Computed values

Compound  Symmetry  experimental value  Functional  Cell volume per atom [Å3/atom]
triclinic NiCO3·5H2O  P-1  -  r²SCAN+rVV10  7.5
cubic lithium aluminum oxide LiAl2O4  Fd-3m  -  r²SCAN  9.3
cubic calcium carbide Ca2C  Fm-3m  -  r²SCAN  20.4
tetragonal intermetallic Cr3Mn2  P-421m  -  r²SCAN+rVV10  14.0
AlPS4  I222  AlPS4 (P222): volume 23.99 Å³/atom (diffraction)  r²SCAN+rVV10  24.4
monoclinic molybdenum gallium silicide MoGa2Si  C2/c  -  r²SCAN  17.9
Cu3AlP2  Pmm2  -  r²SCAN+rVV10  15.3
trigonal intermetallic VRhGa2  P-3m1  -  r²SCAN  14.7
tetragonal intermetallic SrCuIn5  I-4m2  -  r²SCAN  25.7
trigonal intermetallic CuBi3  P-3  -  r²SCAN+rVV10  29.3
tetragonal intermetallic Hf3In2Ga  I4mm  -  r²SCAN  20.9
CrMnAlC  Pmma  -  r²SCAN  11.3
monoclinic BeB2O4  P21/m  -  r²SCAN  7.1
rhombohedral HgGeTe2  R-3m  -  r²SCAN+rVV10  26.7
Ga3Br5  P-1  -  r²SCAN+rVV10  31.5
CuInGe2P4  P-421m  -  r²SCAN+rVV10  20.5
rhombohedral SrZn2O(TeO3)2  R32  -  r²SCAN  17.7
orthorhombic intermetallic WIr2Be9  Pmmn  -  r²SCAN  9.5
monoclinic barium zirconium niobium selenide BaZrNbSe5  C2/m  -  r²SCAN  27.2
monoclinic MnFeXeF8  P2/m  -  r²SCAN+rVV10  17.2
monoclinic copper gallium oxide CuGa3O5  P21/m  -  r²SCAN  10.6
MnPt2B  R3m  -  r²SCAN  13.4
orthorhombic GaTiSbO6  Pbcn  -  r²SCAN+rVV10  10.4
monoclinic tin selenide SnSe3  P21/m  -  r²SCAN+rVV10  26.5